First-principles data

antifluorite Be2B (Fm-3m) | rVV10 | C33: 263 GPa | C44: 138 GPa | C66: 138 GPa
OsGe2 (C2/m) | PBE+D3 | lattice parameter a: 9.020 Å | unit-cell edge length b: 3.094 Å | unit-cell parameter c: 7.686 Å | β angle: 119.16 degrees
half-Heusler DyNiSb | optB86b-vdW | V/N: 20.9 A^3/atom; vs experimental value: volume 20.92 Å³/atom (diffraction)
Cs4Ge(P2Se6)2 (#29) | AM05 (remark: it relaxed far from the starting structure) | V/N: 35.5 A^3/atom; vs experimental value: volume 32.01 Å³/atom (293 K, diffraction)
Bi2Hg3S2Cl8 (C2/m), on the r2SCAN+rVV10 structure | HISS | calculated Eg^dir: 4.57 eV; vs experimental value: band gap 3.26 eV (optical measurement)
monticellite (calcium magnesium orthosilicate) (#62) | r2SCAN | C33: 232 GPa | C44: 63.9 GPa | C66: 52.1 GPa
SbAs (R3m) | BEEF-vdW | lattice parameter a: 4.089 Å | unit-cell parameter c: 12.129 Å; vs experimental value: a = 4.066, c = 10.889 Å (single crystal, 295 K, single-crystal X-ray diffraction)
brownmillerite-type Sr2Co2O5 (#46) | vdW-DF-cx | spin moment of cobalt: 2.44 μB | spin moment of oxygen: 0.36 μB; vs experimental value: ordered moment 3.12 μB (for Co, give or take 0.13, the larger of two, on the octahedral site, at 10 K, by neutron diffraction, on a powder)
C12A7 (Ca12Al14O33) (#82), structure relaxed at the r²SCAN level | HISS | calculated Eg^dir: 3.78 eV; vs experimental value: Ca12Al14O33 (I-43d): band gap 6.5 eV (undoped insulator, to cage conduction band)
scheelite-type barium molybdate (#88) | r2SCAN | optical permittivity ε_opt: 3.38
1T-zirconium diselenide | r²SCANh (remark: the highest polar mode's) | long-wavelength transverse optical (TO) phonon frequency: 254 cm⁻¹
C14 TaMn2 | r2SCAN | lattice parameter a: 4.972 Å | unit-cell parameter c: 7.988 Å; vs experimental value: a = 4.864, c = 7.943 Å (C14)
sulvanite Cu3VS4, structure relaxed at the r²SCAN level | HISS | calculated Eg^dir: 2.61 eV
ZnSc2S4 (#227), structure relaxed at the r²SCAN level | LC-ωPBE | calculated Eg^dir: 6.27 eV; vs experimental value: band gap 2.07 eV (powder, diffuse reflectance)
HoVO4 (I41/amd) | revTPSS | V/N: 13.2 A^3/atom; vs experimental value: volume 13.30 Å³/atom (diffraction)
BaLa2In2S7 (#55) | optB86b-vdW | ΔEf: -1.66 eV per atom